DFT results

We ran hybrid DFT (HSE06) on Co2Sn3 (space group P-3m1) and found that its volume per atom is 17.2 Å3/atom.

When anti-Ruddlesden-Popper Ca4Sb2O is calculated with DFT-PBEsol, the Hill shear modulus is 34.98 GPa, the Young's modulus (Voigt–Reuss–Hill average) is 86.16 GPa, the elastic modulus C11 is 110.7 GPa, the elastic modulus C12 is 26.20 GPa and the elastic modulus C13 is 28.34 GPa.

We ran r2SCAN+D3(BJ) on KNa2VSe4 (space group I-42m) and found that its m_h* (harmonic average over directions) is 0.985 m₀.

When kesterite-type copper zinc germanium sulfide (+1% biaxial strain in the (100) plane) is calculated with PET-OMAD-S+D3(BJ) (machine-learned potential), the strain energy is 0.947 meV per atom and the mean in-plane normal stress in the tension-positive convention is 0.855 GPa.

We ran hybrid DFT (HSE06) on Ca3La3AlGa2Si3 (space group C2) and found that its density of states within about 0.4 eV of the Fermi energy is 0.383 states/eV per atom and its mixing energy relative to CaLaGaSi and CaLaAlSi in the Amm2 structure is 0.758 meV per atom.

When Li5PSe (space group P4/mmm) (on the lattice of Li5PS) is calculated with DFT (r2SCAN), the average nearest-neighbor distance is 2.508 Å and the average distance from the Se site to its 8 nearest neighbors is 2.487 Å.

When Ba2Zn2SiAl (space group P-6m2) is calculated with PET-MAD-S 1.6 (machine-learned potential) (remark: without LO-TO splitting), the highest phonon wavenumber at q = 0 (without LO–TO splitting) is 241 1/cm.

When diamond (carbon) (-0.5% uniaxial strain along [110]) is calculated with AIREBO (force field), the strain energy is 0.597 meV per atom and the uniaxial stress (+ tensile, − compressive) is -6.834 GPa.

We ran DFT (r2SCAN) on nickel disilicide (NiSi2) (space group Fm-3m) and found that its density of states within about 0.2 eV of the Fermi energy is 0.272 states/eV per atom, its mean Fermi velocity ⟨v_F⟩ is 6.645 10⁵ m/s, its isotropically averaged Drude plasma energy is 5.377 eV and its orientationally averaged ρλ figure of merit is 13.76 10⁻¹⁶ Ω m². When it is measured, the plasma energy is 4.6 eV.

We ran DFT (LDA) on AlB2-type WB2 (space group P6/mmm) and found that its density of states within about 0.4 eV of the Fermi energy is 0.437 states/eV per atom.

When PbSi7 (space group R3) is calculated with PET-OMAD-S (machine-learned potential) (remark: without LO-TO splitting), the highest phonon wavenumber at q = 0 (without LO–TO splitting) is 463 1/cm.

When SiGe2 (space group C2221) is calculated with DFT-PBEsol (remark: doubtful), the ε_∞ (isotropic average) is 30.30 and the long-wavelength index of refraction (isotropic average) is 5.505.